First-principles data

Q: What does MACE-MPA-0 (machine-learned potential) give for GaInBP$_3$ [#156] ((0001)-plane biaxial strain: +0.5%)?
A: The V/N is 19.5 Å³ per atom.

Q: What does PBEsol give for Ru$_6$HfTa [#123]?
A: The V/N is 14.6 Å³ per atom.

Q: What does PBEsol give for BeMgSbH [#156]?
A: The V/N is 15.2 Å³ per atom.

Q: What does PBEsol give for PdK$_2$O$_2$ [#71]?
A: The V/N is 15.8 Å³ per atom.

Q: What does HISS give for CrFePd8Au2 [Fmmm] (remark: not the ground state)?
A: The V/N is 15.5 Å³ per atom.

Q: What does PBEsol give for HfSi$_2$GeO$_8$ [#71]?
A: The V/N is 9.4 Å³ per atom.

Q: What does r2SCAN+D3(BJ) give for CdZnSnSe4 [I-4] (+2% biaxial strain in the (001) plane)?
A: The V/N is 27.2 Å³ per atom.

Q: What does r2SCAN give for Cu$_4$ScY$_3$Si$_4$ [#12]?
A: The V/N is 18.0 Å³ per atom.

Q: What does r2SCAN+SOC give for LaAgTe [P4/nmm] (+1.5% uniaxial strain along [100])?
A: The V/N is 29.8 Å³ per atom.

Q: What does PBEsol give for ordered Al$_{0.25}$In$_{0.75}$P [#215] (uniaxial strain ε = -1% along [111])?
A: The V/N is 23.9 Å³ per atom.

Task: estimate the PET-MAD-S 1.6+D3(BJ) (machine-learned potential) result for Al$_2$BaO$_4$ [#182].
Answer: V/N 14.7 Å³ per atom
When it is measured, the volume is 14.82 Å³/atom (diffraction).

Task: estimate the PBEsol result for RbClF [#139].
Answer: V/N 24.3 Å³ per atom